DFT results

crystal, symmetry, theory, result, experiment
Al8 Cu4 Lu1, No. 139, DFT-r2SCAN, CIELAB lightness L* 85; a* coordinate in CIELAB color space 0.00; yellowness (b*) -1; C* (CIELAB color) 1, -
Co1 Fe2 Ge1, No. 123, DFT-r2SCAN, volume magnetization μ_0M 1.73 T; electron spin polarisation at ε_F -45 %, "Co1 Fe2 Ge1 (F-43m): saturation moment per atom 1.25 μB (polycrystal, 5 K, SQUID magnetometry at 5 T)"
In9 Ni13, No. 12, DFT-r2SCAN, "ħω_p 3.11 eV; square root of the mean-square Fermi velocity 3.14 ×10⁵ m/s; product of resistivity and mean free path 17.3 ×10⁻¹⁶ Ω m²; min. plasma freq. 2.51 eV; ω_p,max 3.51 eV; product of resistivity and electron mean free path along the most favourable axis 13.9 ×10⁻¹⁶ Ω m²", -
Pt3AgB, C2/m, DFT-r2SCAN, mean atomic volume 14.5 A^3/atom, -
O5 Ru1 S1, No. 15, DFT-r2SCAN, V_zz at the Ru nucleus 5.84 ×10²¹ V/m²; EFG asymmetry (Ru) 0.97; unsigned quadrupole coupling constant (QCC) of Ru 65.0 MHz; highest ν_NQR(Ru) 17.3 MHz; V_zz at the S nucleus -1.53 ×10²¹ V/m²; EFG asymmetry (S) 0.48, -
K2 Mg1 Se4 Sn1, No. 121, r2SCAN+rVV10, energy above the convex hull 0.0 meV per atom; cohesive energy 3.42 eV atom⁻¹; density 4.05 g/cm^3; SOC-corrected formation energy -1.178 eV atom⁻¹, -
Cr1 Ga1 Mo1 O6, No. 102, r2SCAN+U, V_zz at the Ga nucleus -1.10 ×10²¹ V/m²; EFG asymmetry (Ga) 0.54; unsigned quadrupole coupling constant (QCC) of Ga 4.53 MHz; highest ν_NQR(Ga) 2.37 MHz; V_zz at the Cr nucleus 0.36 ×10²¹ V/m²; EFG asymmetry (Cr) 0.02, -
indium niobate (InNbO4), No. 63, DFT-HSE06, calculated energy gap 4.91 eV, -